Calculated properties

Q: What does DFT (r2SCAN) give for a (1 1 1)-oriented surface of Hf$_2$Ga$_3$ (#43) (Ga-terminated, with Ga and Hf beneath)?
A: The work function is 4.3 eV.

Task: estimate the DFT (r2SCAN) result for a (0001)-oriented surface of CaAuSb (#186) (terminated by half a layer of Ca, with Sb beneath).
Answer: work function 2.0 eV

Task: estimate the DFT (r2SCAN) result for the (011) surface of PuCoAl (Amm2) (ending in Pu over Co, Al and PuCoAl).
Answer: work function 2.9 eV

Task: estimate the DFT (r2SCAN) result for a (10$\bar{1}$1)-oriented surface of CuIn (#191) (In-terminated, with CuIn beneath).
Answer: work function 4.2 eV

Q: What does DFT (r2SCAN) give for the (131) surface of Hf5NbC6 (C2/m) (ending in Hf5NbC6 over Hf5NbC6)?
A: The work function is 3.8 eV.

Q: What does DFT (r2SCAN) give for a (1 1 1)-oriented surface of Ti$_8$ON$_7$ (#225) (terminated by half a layer of Ti, with ON$_3$ beneath)?
A: The work function is 3.9 eV.

Task: estimate the DFT (r2SCAN) result for a (0 1 1)-oriented surface of BaNi$_2$Ge (#59) (Ba-terminated, with Ni beneath).
Answer: work function 2.6 eV

Task: estimate the DFT (r2SCAN) result for the (11-21) surface of Ca3Mg3In2Ga (P-62m) (ending in half a plane of Mg over half a plane of Ga and Ca).
Answer: work function 3.5 eV

Task: estimate the DFT (r2SCAN) result for a (1 0 1)-oriented surface of SrFe$_2$P$_2$ (#139) (P-terminated, with Fe beneath).
Answer: work function 4.6 eV

Q: What does DFT (r2SCAN) give for the (100) surface of LaRhSi (P213) (ending in Si over La)?
A: The work function is 3.4 eV.

Task: estimate the DFT (r2SCAN) result for a (0 1 0)-oriented surface of Ba$_5$Ti$_4$MoO$_{15}$ (#65) (terminated by half a layer of O, with BaTiO, 2 O, BaTiO, 2 O and BaMoO beneath).
Answer: work function 4.1 eV

Task: estimate the DFT (r2SCAN) result for a (0 0 1)-oriented surface of Zr$_4$Co$_2$In$_5$ (#10) (terminated by half a layer of In, with In and Zr beneath).
Answer: work function 4.2 eV

Q: What does DFT (r2SCAN) give for a (0 0 1)-oriented surface of ErIrGe$_2$ (#71) (terminated by 2 Er, with 2 Ge beneath)?
A: The work function is 2.5 eV.

Q: What does DFT (r2SCAN) give for a (1 0 0)-oriented surface of Ti$_2$CrPt (#123) (CrPt-terminated, with 2 Ti beneath)?
A: The work function is 4.2 eV.

Task: estimate the DFT (r2SCAN) result for a (0 0 1)-oriented surface of ZrNb$_5$ (#65) (ZrNb$_2$-terminated, with 3 Nb beneath).
Answer: work function 4.3 eV

Q: What does r2SCAN+rVV10 give for a (0001)-oriented surface of melonite (nickel ditelluride) (Te-terminated, with Ni beneath)?
A: The work function is 4.7 eV.
When the (0001) surface of NiTe2 (P-3m1) is measured, the work function is 4.5 eV (single crystal, (0001) face, 300 K, low-energy cutoff in two-photon photoemission).